Simulation summary

Task: estimate the HSE06 hybrid DFT result for BaIr2O6 [P-31m, no. 162].
Answer: calculated minimum direct band gap 1.38 eV, ρ 7.56 g/cc and energy relative to competing phases -4 meV/atom

In experiments on CaF2 (Fm-3m), the smallest direct gap is 12.1 eV (far-UV reflectance) and the density is 3.18 g/cm³ (CaF2 type).
Task: estimate the PBE0 result for CaF2 [Fm-3m].
Answer: calculated minimum direct band gap 10.40 eV, ρ 3.18 g/cc and energy relative to competing phases -1396 meV/atom

Q: What does HSE06 hybrid DFT give for chalcopyrite CuBSe2 [I-42d, no. 122]?
A: The calculated minimum direct band gap is 2.38 eV, the ρ is 5.68 g/cc and the energy relative to competing phases is -8 meV/atom.

As measured, GaAlO3 (alloy, R-3c) has a band gap of 6.45 eV (film, XPS energy-loss onset).
Task: estimate the HSE06 hybrid DFT result for GaAlO3 [Pna2_1, no. 33].
Answer: calculated minimum direct band gap 5.48 eV, calculated band gap including spin-orbit coupling 5.48 eV, ρ 5.01 g/cc and energy relative to competing phases 30 meV/atom

Q: What does HSE06 hybrid DFT give for Ca5Ta4O15 [P-3c1, no. 165]?
A: The calculated minimum direct band gap is 5.32 eV and the calculated band gap including spin-orbit coupling is 5.19 eV.

Task: estimate the HSE06 hybrid DFT result for ZnBeTe2 [I-42d, no. 122].
Answer: calculated minimum direct band gap 2.85 eV, calculated band gap including spin-orbit coupling 2.46 eV, ρ 5.38 g/cc and energy relative to competing phases 11 meV/atom

Task: estimate the HSE06 hybrid DFT result for K4HfTe4 [P4_2/nmc, no. 137].
Answer: calculated minimum direct band gap 3.19 eV and calculated band gap including spin-orbit coupling 3.10 eV

Task: estimate the HSE06 hybrid DFT result for Mg2NbN3 [C2/c].
Answer: calculated minimum direct band gap 2.60 eV, ρ 4.92 g/cc and energy relative to competing phases 17 meV/atom

As measured, TlCdCl3 (phase not stated) has a density of 5.31 g/cm³.
Q: What does HSE06+D3 give for thallium cadmium trichloride [Pnma, no. 62]?
A: The calculated minimum direct band gap is 4.48 eV, the calculated band gap including spin-orbit coupling is 3.86 eV, the ρ is 5.32 g/cc and the energy relative to competing phases is -35 meV/atom.

Q: What does HSE06 hybrid DFT give for TaNbO4 [C2/c, no. 15]?
A: The calculated minimum direct band gap is 1.33 eV and the ρ is 8.14 g/cc.

Q: What does HSE06 hybrid DFT give for CuIn3As2Se2 [P-4m2]?
A: The calculated minimum direct band gap is 0.47 eV.

Q: What does HSE06 hybrid DFT give for AgCuHgSiSe4 [I-4, no. 82]?
A: The calculated minimum direct band gap is 0.86 eV and the calculated band gap including spin-orbit coupling is 0.79 eV.

Task: estimate the HSE06 hybrid DFT result for CdAlSbTe [R3m, no. 160].
Answer: calculated minimum direct band gap 1.70 eV, ρ 5.05 g/cc and energy relative to competing phases 21 meV/atom

Q: What does r2SCAN meta-GGA give for double perovskite Sr2ScNbO6 [P2_1/c, no. 14]?
A: The calculated minimum direct band gap is 3.56 eV.

Task: estimate the HSE06 hybrid DFT result for CaMg2P2 [P-3m1, no. 164].
Answer: calculated minimum direct band gap 3.19 eV, ρ 2.32 g/cc and energy relative to competing phases -84 meV/atom

Task: estimate the r2SCANh result for Ag2SnTe2Se [Cmc21].
Answer: calculated minimum direct band gap 0.64 eV, ρ 5.87 g/cc and energy relative to competing phases 15 meV/atom